HSE06+D3 predicts that HfS3 [P21/m] (-1.5% uniaxial strain along [100]) has a theoretical direct band gap of 2.015 eV, a hole conductivity effective mass (directional harmonic mean) of 0.697 mₑ, a strain energy per atom of 1.863 meV/atom and a uniaxial normal stress (compression negative) of -1.817 GPa. Measurements on HfS3 (monoclinic ZrSe3-type, P21/m) find a smallest direct gap of 2.3 eV (nanostructure, UV-vis-NIR absorption). GW (G0W0@PBE) gives BaPbHf2O6 [#25] (sheared by +6.75% between the [001] and [010] axes) a theoretical direct band gap of 4.658 eV.